When TiO2 (I41/amd) is measured, the band gap is 3.2 eV (anatase). At the GW (G0W0@PBE) level, TiO2 (anatase) shows a calculated band gap of 3.53 eV.

When HfO2 (monoclinic, P21/c) is measured, the band gap is 5.8 eV. At the B3LYP level, anatase HfO2 (space group I41/amd) shows a calculated band gap of 6.33 eV.

Measurements on Al0.5In0.5N (alloy, wurtzite, P63mc) find an optical gap of 2.56 eV (film, sputtered on sapphire, degenerate n-type 10^20-10^21 cm-3, Burstein-Moss shifted). According to DFT-PBE, orthorhombic InAlN2 (space group Pmc21) has a calculated band gap of 1.42 eV.

According to PBE+SOC, cubic MgNb3 (space group Pm-3n) has a calculated band gap of 0.00 eV.

According to LDA+SOC, monoclinic Ta2Zr2Si3Ge (space group Pm) has a calculated band gap of 0.00 eV.

According to DFT (LDA), monoclinic Co2AuZn (space group C2/m) has a calculated band gap of 0.00 eV.

According to PBE+D3(BJ), a nanosheet of Ga2TeSe has a calculated band gap of 1.28 eV.

At the DFT-PBE level, a nanosheet of WS2 (two layers, turned 180°, S over W) shows a calculated band gap of 1.36 eV.

According to DFT-r2SCAN, CoNiCu (space group Imm2) has a calculated band gap of 0.00 eV.

Measurements on LiCl (Fm-3m) find a band gap of 9.4 eV. According to HSEsol, rocksalt LiCl (space group Fm-3m) has a calculated band gap of 7.48 eV.

According to DFT-PBEsol, orthorhombic Na2TaNbO6 (space group Pmm2) (1 + 1 superlattice) has a calculated band gap of 2.15 eV.

According to HSE06@PBE, orthorhombic In2AlGaN4 (space group P2221) (2 + 2 superlattice) has a calculated band gap of 1.83 eV.

According to DFT-PBE, tetragonal NiPtFe2 (space group P4/mmm) (1 + 1 superlattice) has a calculated band gap of 0.00 eV.

According to HSE06@PBE, orthorhombic InGa3P4 (space group Pmm2) has a calculated band gap of 2.13 eV.

According to DFT-HSE06, a nanosheet of CoI2 (two layers, parallel, I over I) has a calculated band gap of 0.00 eV.

At the DFT-HSE06 level, a nanosheet of BiSbTe3 (two layers, turned 180°, Te over Te) shows a calculated band gap of 1.00 eV.